Crystal  Symmetry  Case  experiment  Functional  Remark  Result
BiSb<sub>3</sub>O<sub>4</sub>Br<sub>4</sub>  -  atomically thin sheet  -  PET-OMat-S (machine-learned potential)  doubtful: the cell and its end members may not have kept one structure  energy of mixing from BiOBr and SbOBr as such sheets -6.839 meV/atom
PtTe  R-3m  -  volume = 22.65 Å³/atom (diffraction)  GGA-PBEsol  -  volume 22.5 Å³ per atom
Sc<sub>6</sub>Ga<sub>2</sub>BAl<sub>3</sub>N<sub>12</sub>  P31m  -  -  GGA-PBE  doubtful  hole mass (harmonic mean over directions) 4.599 m_e
Ruddlesden-Popper Ba<sub>2</sub>PbO<sub>4</sub>  I4/mmm  (001) surface plane, 19.9 Å film  -  GGA-PBEsol  -  ionization potential 4.02 eV
zinc-blende ZnS  -  -  longitudinal speed of sound = 5.36 km/s (sphalerite), transverse speed of sound = 2.78 km/s (from the shear modulus and density), Debye temperature = 315 K (cubic, 300 K)  r2SCAN+D3(BJ)  -  longitudinal speed of sound in a polycrystal 5.588 km/s; transverse speed of sound in a polycrystal 2.948 km/s; elastic Debye temperature 366.8 K
RbAu  Pm-3m  Cd<sub>Au</sub> defect, 1 in 16  -  r²SCAN  -  calculated widest gap near the Fermi level 0.482 eV; calculated gap between filled and empty levels 0.000 eV
Pd  I4/mmm  B<sub>i</sub> (q = 0) defect, under +1% of biaxial strain in the (001) plane, 27-atom cell, from the pure elements  -  r²SCAN  -  formation energy -1.17 eV
Ru<sub>4</sub>Co<sub>3</sub>  R-3m  (11-20) surface plane, 5.2 Å film  -  r²SCAN  doubtful: it includes the strain energy of another functional's geometry  surface energy 2.64 J/m²
TiHfCN  R3m  (11-20) surface, 7.8 Å film  -  SevenNet-l3i5 (machine-learned potential)  -  surface energy 2.82 J/m²
MnCoP  Pnma  (010) surface plane, 3.4 Å film  -  GGA-PBEsol  -  work function 4.61 eV
zinc-blende InP  F-43m  (110) surface plane, 10.5 Å film  surface energy = 0.86 J/m² ((110) face, fracture surface energy)  GGA-PBEsol  doubtful: it includes the strain energy of another functional's geometry  surface energy 0.69 J/m²
LuSc<sub>2</sub>N<sub>3</sub>  Immm  (010) surface plane, 6.9 Å film  -  GGA-PBEsol  doubtful: the gap is so narrow that the bands may be crossed or inverted  calculated band gap 0.06 eV
wurtzite AgBr  P6<sub>3</sub>mc  Te<sub>Br</sub> defect, 1 in 24  -  PBE+D4  -  net spin moment of the cell 1 μB; largest spin moment on one atom 0.195 μB
ordered ZnS<sub>0.5</sub>Se<sub>0.5</sub>  P3m1  (11-20) surface plane, 5.8 Å film  -  HSE06@PBE  -  ionization potential 6.77 eV
δ′-Ti<sub>2</sub>N  -  -  -  GGA-PBEsol  -  density of states within about 0.4 eV of the Fermi level 0.469 states/eV per atom
MnP-type NiSi  Pnma  (100) surface, 13.0 Å film  -  GGA-PBE  -  density of states within about 0.2 eV of the Fermi level 0.455 states/eV per atom